Task: estimate the derived from Eliashberg theory (on r²SCAN's linear response, with PBEsol's spin-orbit correction) result for CaTh<sub>2</sub>Bi<sub>3</sub> [Immm, No. 71].
Answer: thermodynamic critical magnetic field at 0 K 0 mT

Task: estimate the DFT-r2SCAN result for Ba<sub>3</sub>Ag<sub>3</sub>In [Cmcm, No. 63].
Answer: density 6.11 g/cm³, E<sub>compound</sub> − E<sub>competing</sub> phases 32 meV atom⁻¹, E<sub>coh</sub> per atom 2.78 eV/atom and total density of states (TDOS) at E<sub>F</sub> 0.70 per eV per atom

Experiment gives TaTe2 (C2/m) a plasma energy of 2.83 eV (in the basal plane, 300 K, ab-plane reflectance).
Q: What does r²SCAN+rVV10, from the Fermi surface give for monoclinic tantalum(IV) telluride [C2/m, No. 12]?
A: The average Drude plasma frequency is 2.29 eV.

Task: estimate the r²SCAN+rVV10 result for a (112)-oriented surface of silicon ditelluride [I-42d, No. 122].
Answer: surface formation energy 0.53 J/m2

Q: What does DFT-r2SCAN give for B2 YbRu?
A: The G is 48 GPa and the E-modulus is 127 GPa.

Q: What does r²SCAN+U give for Na<sub>2</sub>CuFeO<sub>4</sub> [P2/m, No. 10]?
A: The B<sub>0</sub> is 98 GPa.

Q: What does DFT-r2SCAN give for ordered Mg<sub>0.2</sub>Zn<sub>0.8</sub>Se [Cmc2<sub>1</sub>, No. 36]?
A: The calculated E<sub>gap</sub> is 2.17 eV.

As measured, Cu2MgSiS4 (Pmn21) has a density of 3.392 g/cm³ (orthorhombic, from X-ray cell).
Q: What does r²SCAN+rVV10 give for Cu<sub>2</sub>MgSiS<sub>4</sub> [Pmn2<sub>1</sub>, No. 31]?
A: The density is 3.47 g/cm³, the E<sub>compound</sub> − E<sub>competing</sub> phases is 8 meV atom⁻¹ and the E<sub>coh</sub> per atom is 4.24 eV/atom.

Q: What does r²SCAN0 give for lutetium aluminum garnet (Lu<sub>3</sub>Al<sub>5</sub>O<sub>12</sub>)?
A: The net magnetization is 0.00 Bohr magnetons per atom.

Task: estimate the DFT-r2SCAN result for PdAu<sub>4</sub> [C2/m, No. 12].
Answer: calculated E<sub>gap</sub> 0.00 eV

Task: estimate the r²SCAN, for the best-conducting or the mean polarisation result for Rh4Cu [R-3m].
Answer: E<sub>pl</sub> of the lowest plasmon mode (best-conducting or average polarization) 9.43 eV

Task: estimate the r²SCAN+rVV10 result for Sr2Bi2Te5 [P-3m1].
Answer: highest principal lattice thermal conductivity (LTC) at 300 K from an r2SCAN phonon BTE calculation 2.15 W m-1 K-1

Task: estimate the DFT-r2SCAN result for Ca<sub>2</sub>InTaO<sub>6</sub> [R3, No. 146].
Answer: density 6.12 g/cm³, E<sub>compound</sub> − E<sub>competing</sub> phases 22 meV atom⁻¹ and E<sub>coh</sub> per atom 6.12 eV/atom

Q: What does r²SCAN+U give for CuNiMnO4 [Imma]?
A: The formation energy is -1.37 eV/atom.

Q: What does r²SCAN, at 300 K with vibrations give for CaZn<sub>2</sub>N<sub>2</sub> [P-3m1, No. 164]?
A: The vibrationally corrected r²SCAN volume at 300 K is 12.43 Å3/atom.

In experiments on CuN3 (I41/a), the band gap is 4.17 eV and the density is 3.26 g/cm³.
Q: What does HSE06+D3 give for CuN3 [I41/amd]?
A: The calculated direct band gap is 2.71 eV, the density is 3.33 g/cm³ and the E<sub>compound</sub> − E<sub>competing</sub> phases is 698 meV atom⁻¹.

Q: What does r²SCAN+rVV10 give for rucklidgeite (PbBi<sub>2</sub>Te<sub>4</sub>)?
A: The volume per atom is 34.6 Å3/atom.

Task: estimate the DFT-r2SCAN result for SnSi<sub>2</sub>O<sub>6</sub> [C2/c, No. 15].
Answer: density 4.12 g/cm³, E<sub>compound</sub> − E<sub>competing</sub> phases 51 meV atom⁻¹ and E<sub>coh</sub> per atom 5.85 eV/atom

Q: What does DFT-r2SCAN give for ZnInAsS [R3m]?
A: The aa component of the lattice thermal conductivity tensor at 300 K (BTE with r2SCAN force constants) is 7.17 W m-1 K-1, the component of the lattice thermal conductivity tensor along b at 300 K (DFT-r2SCAN, BTE) is 7.17 W m-1 K-1, the c-axis lattice thermal conductivity at 300 K from the Boltzmann transport equation with r2SCAN is 7.63 W m-1 K-1, the Λ at κ<sub>cum</sub>/κ<sub>L</sub> = 0.5 (r2SCAN phonon BTE, 300 K) is 98.1 nm, the mean κ<sub>lat</sub> at 300 K with no phonon–isotope scattering (r2SCAN phonon BTE) is 7.36 W m-1 K-1 and the r2SCAN BTE 4ph share of heat-carrying phonon scattering at T = 300 K is 17.3 %.

Q: What does r²SCAN, harmonic give for Rb3Se2S [P-62m]?
A: The min ω<sub>opt</sub>(Γ) (r2SCAN, < 0 if imaginary) is 49 cm⁻¹, the highest optical phonon frequency at the Gamma point calculated with r2SCAN without LO/TO splitting is 471 cm⁻¹, the lowest phonon frequency at cell-doubling wave vectors from r2SCAN (negative values denote imaginary modes) is 31 cm⁻¹, the largest imaginary phonon frequency (r2SCAN, given as negative, 0 if none) is 0 cm⁻¹, the max. phonon freq. (r2SCAN) is 473 cm⁻¹ and the r2SCAN phonon frequency averaged over all modes is 101 cm⁻¹.

Task: estimate the DFT-r2SCAN result for ThCr<sub>2</sub>Si<sub>2</sub> [I4/mmm, No. 139].
Answer: volume per atom 17.9 Å3/atom

Q: What does anisotropic Eliashberg theory in r²SCAN give for Sc<sub>2</sub>BiTe [Pbcm, No. 57]?
A: The anisotropic Eliashberg T<sub>c</sub> (r2SCAN) is 0.0 K.

Q: What does DFT-r2SCAN give for a (001)-oriented surface of Ca<sub>3</sub>CoNb<sub>2</sub>O<sub>9</sub> [P2<sub>1</sub>/c, No. 14]?
A: The VBM depth below vacuum is 4.01 eV.

Task: estimate the DFT-HSE06 result for BaAl<sub>2</sub>Sb<sub>2</sub>O<sub>7</sub> [R32, No. 155].
Answer: calculated direct band gap 4.78 eV, calculated band gap with SOC 4.48 eV, density 4.37 g/cm³ and E<sub>compound</sub> − E<sub>competing</sub> phases -10 meV atom⁻¹